Calculated properties

Compound; System; measured; Functional; Mean atomic volume [Å³ per atom]
hexagonal HfB2; under 4 GPa; HfB2 (P6/mmm) at ambient pressure: volume = 9.90 Å³/atom (diffraction); GGA-PBEsol; 9.6